At the LDA level, Br at the F position (next to 1 Ga) in GaAg2MgF7 weberite (1 in every 28 substituted) (remark: doubtful: it includes the strain energy of another functional's geometry) shows a substitution energy of 1.6 eV.
At the HSE06 level, N at the O position (4-fold site) in orthorhombic Cu2CaO3 [Pmmn] (1 in every 24 substituted) (remark: doubtful: the cells may differ in a second way, such as a distortion that only some of them made, so their differences needn't come from the stated change) shows a substitution energy of 3.6 eV.
At the GAM level, Cr at the vanadium position in tetragonal WV2 [I4/mmm] (1 in every 18 substituted) (remark: doubtful: it includes the strain energy of another functional's geometry) shows a substitution energy of 0.2 eV.
According to HSE06, Cd2Hg2ZnS5 [Cm] has a lattice parameter a of 13.60 Å, a unit-cell parameter b of 4.096 Å, a unit-cell edge length c of 10.06 Å, a ρ_calc of 5.785 g cm⁻³, an average nearest-neighbour interatomic distance of 2.473 Å and a conventional-cell β of 119.3 °.
At the LDA level, D03 triiron aluminide shows a DOS within ~0.4 eV of E_F of 1.198 states/eV per atom, a spin polarization near E_F of -2.40 % and a largest single-site spin moment (m_max) of 2.184 μ_B. Experiment gives Fe3Al (Fm-3m) an ordered moment of 1.5 μB (for Fe).
At the HSE06 level, the (11-20) surface plane of rhombohedral ZnTaTiC [R3m] (4.6 Å thick film) shows an electron work function of 3.6 eV.
According to HSE06, orthorhombic AuGaY2 [Amm2] has a computed band gap of 0.0 eV.
At the vdW-DF-cx level, neutral N in an interstitial position in tetragonal Al5NiCoRu3 [P4mm] (simulation box of 40 atoms) shows a DOS within ~0.4 eV of E_F of 0.486 states/eV per atom.
According to HSE06, the (010) surface plane of monoclinic CdCu2GeS3Te [Cm] (15.8 Å thick film) has a computed band gap of 1.9 eV.
At the r2SCAN level, the (010) surface plane of monoclinic HgRbF2Br [P2_1/m] (4.8 Å thick film) shows a computed minimum direct energy gap of 3.233 eV.
At the vdW-DF-cx level, Hg at the Zn position (site 1 of 4) in orthorhombic Zn6CuIr [Pmm2] (1 in every 24 substituted) shows a DOS within ~0.4 eV of E_F of 0.293 states/eV per atom.
At the r2SCAN level, the (100) surface plane of orthorhombic ordered In0.8Al0.2P0.2Sb0.8 [Imm2] (6.7 Å thick film) shows a surface energy σ of 0.5 J/m2.
According to PET-OMAD-S (machine-learned potential), orthorhombic ordered Mo0.25W0.75O2F2 [Imm2] (remark: doubtful: it includes the strain energy of another functional's geometry) has an energy of mixing ΔE_mix (reference states: WO2F2 and MoO2F2, both in space group Cmcm) of 3.036 meV atom⁻¹.
According to r2SCAN, a neutral Ti self-interstitial in orthorhombic VTi3C3 [Cmcm] (simulation box of 28 atoms) (remark: doubtful: the average over energy may be far from the value at the Fermi level itself, and can even change the other way) has a DOS within ~0.4 eV of E_F of 0.432 states/eV per atom.
According to r2SCAN, Cd at the In position in tetragonal In2Ru [P4/mmm] (1 in every 16 substituted) has a DOS within ~0.4 eV of E_F of 0.448 states/eV per atom.
According to vdW-DF2, orthorhombic Zn6Ag5Au [Cmmm] has a DOS within ~0.4 eV of E_F of 0.245 states/eV per atom.
According to r2SCAN, orthorhombic ordered La2Cu4GeSb0.5P2.5 [Fmm2] has a DOS within ~0.4 eV of E_F of 0.177 states/eV per atom and an energy of mixing ΔE_mix (reference states: La2Cu4GeSb3 and La2Cu4GeP3, both in space group P-4m2) of 4.237 meV atom⁻¹.
According to PBEsol+DMFT, Ta substituting for Nb in NbFeIr2 [P4/mmm] (1 in 8) has a largest screened d-shell local moment in the paramagnetic phase of 0.835 μ_B and a largest instantaneous d-shell magnetic moment of 1.952 μ_B.
At the MACE-MPA-0 (machine-learned potential) level, tetragonal Zn5La4Ca [P4/mmm] shows a single-crystal elastic constant C44 of 27.14 GPa, a Hill-averaged Poisson ratio of 0.265, a longitudinal wave velocity of the polycrystalline aggregate of 3.421 km s⁻¹, a v_t (polycrystal) of 1.934 km s⁻¹ and an elastic Debye temperature θ_D of 215.1 K.
At the EV93 level, monoclinic yttrium niobate (YNbO4) [P2/c] shows a computed band gap of 3.6 eV. When YNbO4 (C2/c) is measured, the band gap is 4.1 eV (powder, absorption edge and luminescence excitation).
At the r2SCAN level, orthorhombic IrLaCa2 [Pnma] shows a ΔE_f of -0.4 eV per atom.
At the HSE12s level, a neutral Ru vacancy in cubic AlCoRu [F-43m] (simulation box of 24 atoms) shows a DOS within ~0.4 eV of E_F of 0.337 states/eV per atom, a spin polarization near E_F of -15.11 %, a net spin magnetisation per cell of 23.55 μ_B and a largest single-site spin moment (m_max) of 2.578 μ_B.
At the G0W0+BSE level, Bi2Te2O7 [C2/m] shows a lowest direct exciton binding energy of 0.471 eV, an energy of the first bright exciton of 4.187 eV and an index of refraction at 589 nm (excitons included) of 2.235.
According to PBEsol, orthorhombic Pt3W2ReHf6 [Cmmm] has a longitudinal wave velocity of the polycrystalline aggregate of 4.122 km s⁻¹, a v_t (polycrystal) of 2.031 km s⁻¹ and an elastic Debye temperature θ_D of 261.0 K.